Calculated properties

Calculations on MgHfInC in P-6m2 with r2SCAN yield a theoretical bandgap of 0.00 eV. With PBEsol, we obtain for Mg4In2SbAs in P4/mmm (on the lattice of Li4In2SbAs) a theoretical bandgap of 0.00 eV. Experiment gives unstrained SiO2 (C2221) a volume of 15.08 Å³/atom (diffraction). Calculations on orthorhombic tridymite (silica) in No. 20 ([100] axis strained uniaxially by +0.75%) with PET-OMAD-S (machine-learned potential) yield a mean atomic volume of 15.5 Å^3/atom. Calculations on SnTi3N4Cl4 in Cmm2 with HSE03 yield a theoretical bandgap of 2.09 eV. With PBEsol, we obtain for In2AlSb3 in Cm an energy difference ΔE with respect to the Cm arrangement having 44% dissimilar-atom pairs of -5.240 meV/atom. Calculations on tetragonal Ba₂TiSnO₆ in No. 123 ((001) biaxial strain, ε = -1%) with rigid-ion Morse (force field) yield a mean atomic volume of 13.3 Å^3/atom. Calculations on tetragonal KLaSn₂O₆ in No. 123 with MACE-MPA-0+D3(BJ) (machine-learned potential) yield a lowest optical-branch frequency at the BZ center (negative for an imaginary mode) of 62.55 cm^-1. Calculations on Sr2TiSnO6 in Pmm2 with BLYP yield a mean atomic volume of 13.6 Å^3/atom. Calculations on tetragonal Ti₄Ru₅Ni in No. 123 ((110) biaxial strain, ε = -1.5%) with PET-OMat-S (machine-learned potential) yield a mean atomic volume of 14.0 Å^3/atom. Calculations on monoclinic NbTa₂Ge₂Si₄ in No. 5 with MACE-MPA-0 (machine-learned potential) yield a modulus of rigidity (Hill average) of 133.7 GPa, a modulus of elasticity (Hill average) of 333.7 GPa, a ν_VRH of 0.248, a longitudinal sound velocity vl (polycrystalline) of 6.756 km s⁻¹, a transverse sound velocity vt of the polycrystalline aggregate of 3.912 km s⁻¹ and a Debye temperature derived from elastic moduli of 523.6 K. With PBEsol, we obtain for monoclinic TaMnPb₂Si₂ in No. 12 a mean atomic volume of 19.2 Å^3/atom. Calculations on tetragonal Pb₂SnTiO₆ in No. 99 with PBEsol yield a single-crystal elastic constant C13 of 84.61 GPa, a single-crystal elastic constant C33 of 126.6 GPa, a single-crystal elastic constant C44 of 37.87 GPa, a ν_VRH of 0.308, a longitudinal sound velocity vl (polycrystalline) of 4.739 km s⁻¹ and a transverse sound velocity vt of the polycrystalline aggregate of 2.494 km s⁻¹. As measured, unstrained WSe2 (P63/mmc) has a volume of 20.15 Å³/atom (diffraction). With PBE+D3(BJ), we obtain for 2H-tungsten diselenide in No. 194 ([112̄0] axis strained uniaxially by +3%) a mean atomic volume of 20.3 Å^3/atom. With rev-vdW-DF2, we obtain for tetragonal ordered Ge₀.₅Sn₀.₅O in No. 99 (lattice parameters set to CdSnO₂ values) a mean nearest-neighbour distance of 2.208 Å and a ⟨dNN⟩ (Ge site, 4-fold coordination) of 2.184 Å. Measurements on Sr2Mn2O5 (Pbam) find an ordered moment of 3.44 μB (for Mn, at 20 K, by neutron diffraction, on a powder). With PBEsol, we obtain for orthorhombic Sr₂Mn₂O₅ in No. 55 (remark: not the ground state) a largest atomic spin magnetic moment of 3.484 μ_B. With optB88-vdW, we obtain for TiNb2N3 in P-3m1 a density of states within about 0.2 eV of the Fermi energy of 0.449 states/eV per atom. Calculations on trigonal GaB₂N₂P in No. 156 (pressure: 15 GPa) with PBE yield a theoretical lowest direct bandgap of 1.573 eV. Calculations on orthorhombic Cs₂Tl₃VO₄ in No. 72 with PBE+U yield a net magnetic moment μ of 0.00 Bohr magnetons per atom. Calculations on YLuO3 in P3m1 (-2% biaxial strain in the (11-20) plane) with PET-MAD-S 1.6 (machine-learned potential) yield an E_strain of 6.611 meV/atom and an average of the two in-plane principal stresses (tension taken as positive) of -4.109 GPa. When ZnSnO3 (R-3) is measured, a = 5.284, c = 14.091 Å (powder, X-ray diffraction). With PBEsol, we obtain for ilmenite-type zinc metastannate a mass per unit volume of 6.757 g/cc, a mean nearest-neighbour distance of 2.028 Å, a lattice constant a of 5.308 Å, a lattice parameter c of 14.03 Å and a ⟨dNN⟩ (Sn site, 6-fold coordination) of 2.086 Å. With PBEsol, we obtain for trigonal In₃GaAl₂As₆ in No. 156 a theoretical bandgap of 0.00 eV. Calculations on hexagonal Ge₃As₄ in No. 173 with SevenNet-0 (machine-learned potential) yield a mean atomic volume of 27.9 Å^3/atom. Calculations on rhombohedral Nb₂CSi in No. 166 with r2SCAN yield a mean atomic volume of 14.2 Å^3/atom. Experimentally, BN (P63/mmc) has a formation enthalpy of -254.4 kJ/mol (hexagonal, 298 K). Calculations on hexagonal boron nitride with SevenNet-0 (machine-learned potential) (remark: doubtful: it includes the strain energy of another functional's geometry) yield a formation enthalpy of -1.33 eV/atom. Calculations on orthorhombic TaSbO₅ in No. 38 ([010] axis strained uniaxially by -2.4%) with PBE yield a hole effective mass mh* harmonically averaged over directions of 2.144 m₀. With PBE, we obtain for orthorhombic Ca₂ZnO₃ in No. 71 (+3.6% biaxial strain in (001), no Poisson relaxation) a mean nearest-neighbour distance of 2.314 Å, a shortest bond length from O to its first coordination sphere of 2.282 Å and a longest O bond length in the first coordination shell of 2.467 Å. With HSE06, we obtain for cubic ordered Cs₀.₂₅K₀.₇₅Cl in No. 221 ((001) biaxial strain, ε = +0.8%) a theoretical bandgap of 5.76 eV. With PBE+D3(BJ), we obtain for hexagonal ordered W₀.₇₅Mo₀.₂₅S₂ in No. 187 ((0001) biaxial strain, ε = +2.4%) a mean atomic volume of 18.1 Å^3/atom. With PBEsol, we obtain for monoclinic InGaAsSb in No. 6 ((010) biaxial strain, ε = -1.5%) an E_strain of 4.279 meV/atom and an average of the two in-plane principal stresses (tension taken as positive) of -1.552 GPa. With PBE, we obtain for trigonal ordered Cd₀.₅Zn₀.₅O in No. 156 ((0001) biaxial strain, ε = -1.5%) an E_strain of 3.298 meV/atom and an average of the two in-plane principal stresses (tension taken as positive) of -2.358 GPa. Calculations on Ga2PAs in P3m1 with PBE+D3 (remark: without LO-TO splitting) yield a maximum zone-center phonon frequency (no LO-TO splitting) of 354 cm^-1. Calculations on trigonal CdMgSSe in No. 156 with r2SCAN yield a hole effective mass mh* harmonically averaged over directions of 0.464 m₀.